Calculated properties

| crystal | space group | system | measured | theory | remark | result |
|---|---|---|---|---|---|---|
| Ni₃Gd | R-3m, no. 166 | (0001)-oriented surface | - | RPBE | - | DFT-RPBE adsorption energy E_ads of H -0.73 eV; DFT-RPBE adsorption energy E_ads of N -0.62 eV; ΔE_H* − ΔE_N* (RPBE) -0.11 eV |
| Rh₄As₂P₃Te₃ | P1, no. 1 | - | - | r2SCAN meta-GGA | - | ΔHf -0.55 eV per atom |
| 700 °C-grown Ge with 10^20/cm³ Ga doping | - | - | - | VASP (PBEsol with hybrid band edges) | in holes, at the solubility limit | log10 doping limit (cm⁻³) 20.49 |
| Sr paired with O in Al₆Ga₃₀N₃₆ | - | - | - | HSE06 with charge correction, and PBE+U band edges corrected to HSE06 | - | energy level above the valence-band maximum (VBM) 0.6858 eV; photoluminescence (PL) transition energy 2.40 eV |
| Nb₂ThN₄ | C2/m, no. 12 | - | - | r2SCAN meta-GGA | - | mean atomic volume 14.0 A^3/atom |
| Sc2Ir3Ga | P63/mmc | - | - | r2SCAN meta-GGA | - | theoretical density 12.45 g/cc; signed distance to the hull of all other phases (positive above) 48 meV/atom; cohesive energy per atom 6.28 eV per atom; density of states at the Fermi level 0.43 per eV per atom |
| Mg in Ga32In4N36 | - | - | - | VASP (HSE06 on PBE+U geometries) | - | energy level above the valence-band maximum (VBM) 0.2209 eV; classical barrier for hole capture 0.000413 eV; log₁₀ Cp -4.49 cm³/s; photoluminescence (PL) transition energy 2.33 eV |
| Al₂SrS₄ | P2₁/c, no. 14 | - | - | HSE06 hybrid DFT | - | calculated lowest direct bandgap 4.20 eV |
| fourfold-coordinated vacancy adjacent to one Sr dopant in polar HfO₂ at Δμ(O) = −4.5 eV | - | - | - | Our DFT code (r²SCAN, Freysoldt) | - | first-electron trap depth 1.63 eV; optical ionization energy of the first trapped electron 2.72 eV; U parameter of the defect centre 0.480 eV; binding energy 1.82 eV |
| CuRbSe | P6₃/mmc, no. 194 | - | - | r2SCAN meta-GGA | - | calculated energy gap 0.53 eV |
| K2H7F9 | P1 | - | - | r²SCAN+rVV10 | - | calculated energy gap 7.91 eV |
| Al₃Li with 3% Pt substituted for Al | - | - | - | Our DFT code (PBE) | - | γ_APB (glide plane) 130 mJ/m²; APB energy on the cross-slip plane 57 mJ/m²; relative lattice constant change Δa/a due to the solute -0.598 % |
| GaLaO₃ | Imma, no. 74 | - | GaLaO3 (Pnma): volume 11.78 Å³/atom (diffraction) | r2SCAN meta-GGA | - | mean atomic volume 11.8 A^3/atom |
| Co₂KP₂ | I4/mmm, no. 139 | - | - | r2SCAN meta-GGA | - | net magnetic moment μ 0.00 μB per atom |
| ilmenite NaBiO3 | R-3 | - | - | HSE06 hybrid DFT | - | net magnetic moment μ 0.00 μB per atom |
| SiO2: α-quartz with 1 B and 2 N added, and 1 O and 1 Si removed, structure 9ff429 | - | - | - | r2SCAN meta-GGA | - | E_rel (start = 0) -2.66 eV |
| CuZrGeAs | P4/nmm, no. 129 | - | - | r2SCAN meta-GGA | - | net magnetic moment μ 0.00 μB per atom |
| Al₈MgSr₃ | P4/mmm, no. 123 | - | - | r2SCAN meta-GGA | - | mean atomic volume 24.4 A^3/atom |
| Ni₅Pu | P6/mmm, no. 191 | - | - | r2SCAN meta-GGA | - | net magnetic moment μ 0.49 μB per atom |
| MgLi₂GeO₄ | P4₁22, no. 91 | - | - | r2SCAN meta-GGA | - | net magnetic moment μ 0.00 μB per atom |
| SrNiGa3 | I4mm | - | - | r2SCAN meta-GGA | - | net magnetic moment μ 0.00 μB per atom |
| AlAgGe₂O₆ | C2/c, no. 15 | - | - | r2SCAN meta-GGA | - | calculated lowest direct bandgap 2.43 eV |
| ScOF | R-3m | - | ScOF (P21/c): volume 11.46 Å³/atom (diffraction) | r²SCAN+rVV10 | - | mean atomic volume 10.7 A^3/atom |
| ScBiGeTe₄ | P2₁/m, no. 11 | - | - | r²SCAN+rVV10 | - | calculated energy gap 0.71 eV |
| SrCa2SnO | P4/mmm | - | - | r2SCAN meta-GGA | - | theoretical density 4.18 g/cc; cohesive energy per atom 4.16 eV per atom; density of states at the Fermi level 0.005 per eV per atom |
| ZrP₂S₇ | Fddd, no. 70 | - | - | r²SCAN+rVV10 | - | mean atomic volume 23.9 A^3/atom |
| 1.15 µm of AlIn3P4, doped to 1e15 cm⁻³ | - | - | - | VASP (mBJ) | - | voltage at breakdown 74.0 V; electron ionization threshold energy 3.37 eV |
| BaBiO2I | P4/nmm | - | BaBiO2I (Cmcm): volume 24.69 Å³/atom (diffraction) | r²SCAN+rVV10 | - | mean atomic volume 23.9 A^3/atom |
| PtLuCa | I4/mmm, no. 139 | - | - | r2SCAN meta-GGA | - | net magnetic moment μ 0.00 μB per atom |
| Ga3InPAs3 on GaAs at −0.5% strain, cation first | - | - | - | DFT (PBEsol) | - | magnitude of the barrier-layer strain εb 1.41 % |
| Zn₂Ni₉B₈ | C2/m, no. 12 | (001)-oriented surface | - | r2SCAN meta-GGA | on (001), nearest to Zn | H₂ dissociation barrier starting from the gas-phase molecule at the r2SCAN level 0.94 eV; r2SCAN TS energy for H₂ dissociation relative to the gas-phase molecule and clean surface 0.94 eV; E_ads(dissociated H₂, adjacent fragments, r2SCAN) 0.02 eV |
| Cu: the Cu(111) surface with 1 O and 1 Si added, structure a1ea84 | - | - | - | Our DFT code (PBEsol) | - | E_rel (start = 0) -0.25 eV |